First-principles data

Within PW91, YScAl2N4 (space group Pmm2) is found to have an electron effective mass m* of 0.37 m0. Within MACE-MPA-0 (machine-learned potential), WSiC2 (space group P3m1) (under biaxial strain of +1.5% in the (0001) plane, other dimensions fixed) is found to have a total energy per atom referenced to zero strain of 7.282 meV/atom and a mean in-plane normal stress in the tension-positive convention of 6.470 GPa. Mg2Co3Pt3C2 (space group P-4m2) was studied in MACE-MPA-0 (machine-learned potential), where its lowest Γ-point phonon frequency excluding acoustic modes (imaginary reported as negative) equals -68.29 cm-1. Within PBEsol, SnSe2 (stannic selenide) (space group I-42d) is found to have a formation energy from the elements of -0.26 eV per atom. When SnSe2 (P-3m1) is measured, the formation enthalpy is -124.7 kJ/mol (298 K). Within PBEsol, TaCuAl2 (space group I-4m2) is found to have a density of 8.367 g/cm^3, an average nearest-neighbour interatomic distance of 2.641 Å, an a of 3.736 Å, a c-axis lattice parameter of 8.489 Å and an average distance from the Cu site to its 12 nearest neighbors of 2.765 Å. ordered Sn0.25Si0.25Ge0.5 (space group P3m1) (+3% (0001) biaxial strain) was studied in GFN1-xTB (tight binding), where its lowest Γ-point phonon frequency excluding acoustic modes (imaginary reported as negative) equals 44.86 cm-1. Within PET-OMat-S (machine-learned potential), SrEuAl8 (space group Cmmm) (-4.5% (001) biaxial strain) is found to have a mean atomic volume of 20.7 Å^3/atom. Within PBEsol, InBPSb (space group R3m) (pressure: 6 GPa) is found to have a mean atomic volume of 20.1 Å^3/atom. InBN2 (space group P-6m2) was studied in rev-vdW-DF2, where its mean atomic volume equals 15.2 Å^3/atom. NiAg11Sn3Sb (space group Pm) (-1% biaxial strain in the (100) plane) was studied in r²SCAN, where its near-Fermi-level density of states (DOS, window half-width ≈ 0.4 eV) equals 0.300 states/eV per atom, its total energy per atom referenced to zero strain equals 1.063 meV/atom and its mean in-plane normal stress in the tension-positive convention equals -0.947 GPa. Within PBE, Hf4C3N (space group Pm-3m) (+2.4% (001) biaxial strain) is found to have a mean atomic volume of 12.8 Å^3/atom. Within PBE+D3(BJ), Ag5InSn2 (space group Pmm2) is found to have a near-Fermi-level density of states (DOS, window half-width ≈ 0.2 eV) of 0.288 states/eV per atom. Within PBE0@PBE, SnCSi2O8 (space group C2) (pressure: 6 GPa) is found to have a theoretical direct band gap of 5.628 eV. Cd3Se2Te (space group Immm) was studied in revTPSS, where its mean atomic volume equals 24.5 Å^3/atom. Within PBE, La2ScFeO6 (space group P4/mmm) is found to have a formation energy from the elements of -2.83 eV per atom. Within MACE-MPA-0 (machine-learned potential), Mg2TiSnO6 (space group R3) (remark: without LO-TO splitting) is found to have a highest optical phonon frequency at Γ of 661 cm-1. IrRhPd2 (space group C2/m) (-3% [001] uniaxial strain) was studied in LDA, where its near-Fermi-level density of states (DOS, window half-width ≈ 0.2 eV) equals 1.437 states/eV per atom and its average Fermi velocity equals 3.442 10⁵ m/s. Within PBE+D3(BJ), InGaSSe (space group P3m1) is found to have a mean atomic volume of 25.1 Å^3/atom. Mo2VN3 (space group P-6) was studied in optB88-vdW (remark: doubtful: it includes the strain energy of another functional's geometry), where its formation energy from the elements equals -0.88 eV per atom. C15 HfZn2 was studied in CHGNet 0.3.0 (machine-learned potential), where its mean atomic volume equals 16.6 Å^3/atom. Experiment gives it a volume of 16.34 Å³/atom (diffraction). TiNbCN (space group R3m) (on the lattice of ZrNbCN) was studied in revTPSS, where its theoretical electronic band gap equals 0.00 eV. GaAlCO (space group P3m1) was studied in MS2, where its theoretical electronic band gap equals 0.00 eV. SrTiO3 (space group Amm2) was studied in GLLB-SC, where its theoretical electronic band gap equals 4.03 eV. Experimentally, SrTiO3 (perovskite) has a band gap of 3.2 eV (approximate value). Within rev-vdW-DF2, HfNbCN (space group R3m) is found to have a near-Fermi-level density of states (DOS, window half-width ≈ 0.2 eV) of 0.340 states/eV per atom and an average Fermi velocity of 6.494 10⁵ m/s. Within PBEsol, GaAl3S6 (space group R-3) is found to have a directionally averaged hole effective mass (harmonic mean) of 0.690 m0. Within r²SCAN, In4YSc3N8 (space group P3m1) is found to have a directionally averaged hole effective mass (harmonic mean) of 1.977 m0. Within vdW-DF2, Cr2F5 (dichromium pentafluoride) (space group C2/c) (ferromagnetic) is found to have a formation energy from the elements of -2.91 eV per atom. In5GaAsP2Sb3 (space group Pm) (+3.6% shear deformation between [010] and [001]) was studied in PBEsol, where its theoretical electronic band gap equals 0.00 eV. NbMoN2 (space group P-3m1) was studied in PET-OMAD-S (machine-learned potential), where its bulk elastic modulus equals 329 GPa. Within SCAN, Sr2TiPbO6 (space group P4/mmm) (remark: doubtful) is found to have a directionally averaged hole effective mass (harmonic mean) of 0.518 m0. Within PBEsol, BiAl3O6 (space group R3) is found to have a density of 6.364 g/cm^3, an average nearest-neighbour interatomic distance of 1.931 Å, an a of 5.100 Å, a c-axis lattice parameter of 13.41 Å and an average distance from the Bi site to its 6 nearest neighbors of 2.377 Å. Within HSE06@PBE, antifluorite disodium selenide (+2% (110) biaxial strain) is found to have a theoretical electronic band gap of 2.81 eV.